Benchmark for EuAl2 (Fd-3m)

Lattice constant a. Calculations give 7.948 Å with DFT (PBEsol). Experiment gives 8.125 Å (powder) and 8.121 Å (Cu2Mg type).

Density. Calculations give 5.26 g/cm³ with r2SCAN meta-GGA and 5.448 g/cm³ with DFT (PBEsol). In the lab it is 5.098 g/cm³ (X-ray density).